Calculated properties

Within perturbation theory (r²SCAN), monoclinic ZnCd2MgAs4 in No. 4 (temperature: 600, bands: hse06, carriers: electrons, doping: 19) is found to have an ε∞ (AMSET input) of 15.1.

orthorhombic AlMg2NaS4 in No. 31 (temperature: 300, grain: 20) was studied in r²SCAN+rVV10, where its r2SCAN BTE lattice thermal conductivity along c at 300 K equals 5.68 W/m-K.

tetragonal PtNiO4 in No. 91 was studied in r²SCAN+U, where its mass density equals 7.43 g cm⁻³ and its energy relative to competing phases equals 99 meV/atom.

hexagonal VYGe3 in No. 194 was studied in r2SCAN meta-GGA, where its site magnetic moment (max.) equals 1.45 μB, its μ_0M_s equals 0.00 T, its absolute value of the spin polarization at EF equals 0.00 % and its FM stabilisation energy against the most favourable competing order equals -122 meV per magnetic atom.

rhombohedral ScSbTe3 in No. 148 was studied in r²SCAN+D4, where its elastic shear modulus equals 18 GPa and its Young modulus equals 49 GPa.

orthorhombic VCuLi2Se2S2 in No. 35 was studied in HSE06 hybrid DFT, where its calculated Eg (direct) equals 2.47 eV.

Within DFT (PBEsol), half-Heusler ZrNiGe in F-43m is found to have a net magnetic moment μ of 0.00 μB/atom.

hexagonal LiSiB in No. 186 was studied in r2SCAN meta-GGA, where its formation energy equals -0.11 eV/atom.

Within r²SCAN+rVV10, cubic SnIn6S8 in No. 225 is found to have a mass density of 5.32 g cm⁻³, an energy relative to competing phases of 138 meV/atom, a cohesive energy of 3.50 eV/atom and a DOS at the Fermi level of 0.31 per eV per atom.

orthorhombic TlNa2Cl5 in No. 63 was studied in HSEsol, where its calculated band-gap energy equals 2.82 eV.

tetragonal Pd4NiO5 in No. 84 (temperature: 300) was studied in Boltzmann equation in PET-MAD, on a structure that the potential relaxed and DFT didn't, where its MLIP-BTE ⟨κ_lat⟩ at 300 K equals 58.23 W/m-K, its κL along the highest-κL direction (BTE, MLIP, 300 K) equals 62.75 W/m-K, its lowest directional lattice thermal conductivity at 300 K from the Boltzmann transport equation with a machine-learning interatomic potential equals 55.97 W/m-K, its max-to-min anisotropy ratio of the phonon thermal conductivity at 300 K from BTE calculations with a machine-learned force field equals 1.12, its direction-averaged LTC in the isotopically pure limit at 300 K (MLP-based phonon BTE) equals 64.16 W/m-K and its mean frequency-normalised phonon linewidth at 300 K from MLIP-based Boltzmann transport equals 0.36 %.

Within r²SCAN+U, triclinic V2RhCrCa4O12 in No. 2 is found to have a site magnetic moment (max.) of 2.31 μB, a μ_0M_s of 0.00 T and a FM stabilisation energy against the most favourable competing order of -13 meV per magnetic atom.

RbNaMgSb in P4/nmm was studied in r2SCAN meta-GGA, where its lowest principal plasma energy equals 0.39 eV, its ratio of the two largest principal plasma energies (smaller/larger) equals 1, its solar absorption efficiency of a flat surface equals 68 %, its luminous transmittance in daylight (200 nm film) equals 0.00 %, its plasmonic FOM (−Re ε/Im ε) at 555 nm equals 0.00 and its spectral reflectance at 555 nm equals 31 %.

orthorhombic V3O8 in No. 65 was studied in r2SCAN meta-GGA, where its formation energy equals -2.16 eV/atom.

Li4H2Te3 in P-3m1 was studied in r²SCAN+D4 with the gap of HSE06, with independent particles, where its optical constant k of the film at 193 nm equals 1.65 and its optical constant n of the film at a wavelength of 193 nm equals 2.30.

orthorhombic HgBaGeSe4 in No. 40 was studied in HSE06 hybrid DFT, where its calculated Eg (direct) equals 2.12 eV. In the lab, it shows a band gap of 2.49 eV (powder).

Within r2SCAN meta-GGA, NbMo2 in I4/mmm (spin-orbit: if heavy) is found to have an electrical resistivity of a square nanowire 8 nm wide at 300 K (r2SCAN, with any SOC correction) of 15.8 micro-ohm cm.

3C-silicon carbide (temperature: 300) was studied in r2SCAN meta-GGA, where its lattice thermal conductivity along the most conductive direction at 300 K (BTE, r2SCAN) equals 491.76 W/m-K, its average LTC at 300 K excluding isotope scattering, from r2SCAN Boltzmann transport calculations equals 572.00 W/m-K, its relative weight of four-phonon processes in the scattering of heat-conducting phonons at 300 K (r2SCAN Boltzmann transport) equals 1.3 %, its phonon MFP at 50% of cumulative κL at 300 K from the Boltzmann transport equation with r2SCAN equals 516.5 nm, its lattice thermal conductivity κa at 300 K from r2SCAN BTE calculations equals 491.76 W/m-K and its lattice thermal cond. κ_latt ∥ b (T = 300 K, r2SCAN, Boltzmann eq.) equals 491.76 W/m-K. When SiC (F-43m) is measured, the thermal conductivity is 4.9 W/(cm K) (β).

The (0001) surface of Co4PtGa5 in R-3m was studied in r2SCAN meta-GGA, where its electron work function equals 4.93 eV.

Within PBE0, orthorhombic barium orthosilicate in No. 62 is found to have an electronic band gap at the PBE0 level of 7.17 eV.

triclinic Zr3Lu4O12 in No. 2 was studied in r2SCAN meta-GGA, where its elastic shear modulus equals 82 GPa and its Young modulus equals 212 GPa.

Within Boltzmann equation in the hybrid HSE06, YCu2O4 in C2/c (remark: without scattering by spins) is found to have a max-to-min anisotropy ratio of the phonon thermal conductivity at 300 K from HSE06 BTE calculations of 1.17, a smallest principal value of the HSE06 BTE lattice thermal conductivity tensor at 300 K of 15.12 W/m-K and a Tr(κph)/3 at 300 K at the HSE06 level of 16.8 W/m-K.

hexagonal CuMgSi in No. 194 was studied in r2SCAN meta-GGA, where its net magnetic moment μ equals 0.00 μB/atom.

Within r2SCAN meta-GGA, monoclinic Bi4Sc3ThAc2Sb2 in No. 12 is found to have an incompressibility of 60 GPa.